Computed values

Q: What does PBEsol give for CuGaS$_{2}$ (copper gallium sulfide) (space group P3m1, No. 156)?
A: The volume is 18.5 Å³/atom.
In experiments on CuGaS2 (I-42d), the volume is 18.72 Å³/atom (diffraction).

Q: What does r2SCAN give for NbTi$_{9}$ (space group P$\bar{6}$m2, No. 187) (external pressure of 10 GPa)?
A: The volume is 16.2 Å³/atom.